MnBi₂Te₄ (R3̄m, no. 166)
functional: MS2
calculated smallest direct gap: 0.73 eV
experiment: band gap 0.17 eV (single crystal, 30 K, infrared interband onset)

chalcopyrite ZnSiAs₂
functional: r2SCAN0
static dielectric constant κ: 11.0

B2 RhY
functional: DFT-r2SCAN
net magnetic moment μ: 0.00 μB/atom

cubic LiI
functional: r2SCAN+rVV10
bulk modulus: 23 GPa
experiment: bulk modulus 18.83 GPa (298 K, adiabatic)

SrHI₃O₉ (P2₁/c, no. 14), geometry optimized with r2SCAN
functional: DD-r2SCANH with spin-orbit coupling
calculated smallest direct gap: 5.77 eV

AuCl₃ (P2₁/c, no. 14)
functional: r2SCANh
unit-cell parameter a: 6.733 Å
lattice constant b: 11.158 Å
unit-cell parameter c: 6.568 Å
unit cell parameter beta: 113.90 degrees
experiment: a = 6.57, b = 11.04, c = 6.44 Å (X-ray cell quoted from Acta Cryst. 11, on the paper's own axes)

Mo₃Zn₂O₈ (P6₃mc, no. 186)
functional: vdW-DF3-opt2
unit-cell parameter a: 5.777 Å
unit-cell parameter c: 9.941 Å
experiment: a = 5.776 Å (synchrotron powder diffraction)

Nb₃KO₈ (Cmcm, no. 63)
functional: revPBE
E_form: -2.51 eV per atom

CoRbF₃ (Pm3̄m, no. 221)
functional: BEEF-vdW
calculated smallest direct gap: 1.02 eV

Sr (Fm-3m)
functional: DFT-PBE
net magnetic moment μ: 0.00 μB/atom

B1 RbF
functional: r2SCANh
bulk modulus: 31 GPa
experiment: bulk modulus 27 GPa (rocksalt, adiabatic)

fluorite CeO₂
functional: PBEsol, harmonic, on the crystal relaxed again in that
highest zone-center phonon frequency with LO-TO splitting: 531 cm⁻¹
experiment: zone-centre LO phonon 585 cm⁻¹ (fluorite)

tetragonal Al₃Zr
functional: DFT (LDA)
atomic volume: 16.6 Å3/atom
experiment: volume 17.28 Å³/atom (diffraction)

hexagonal P₄O₁₀, structure from r2SCAN with the rVV10 vdW correction
functional: RPA
E_form: -2.05 eV per atom
experiment: formation enthalpy -702.7 kcal/mol, or -2.177 eV/atom (hexagonal, 298 K)

PtS (P42/mmc)
functional: optB88-vdW
E_form: -0.45 eV per atom
experiment: formation enthalpy -82.5 kJ/mol, or -0.428 eV/atom (298 K)

Ti₄Sm₂BaO₁₂ (Pm, no. 6)
functional: r2SCAN0
remark: 4f levels left out
calculated smallest direct gap: 4.90 eV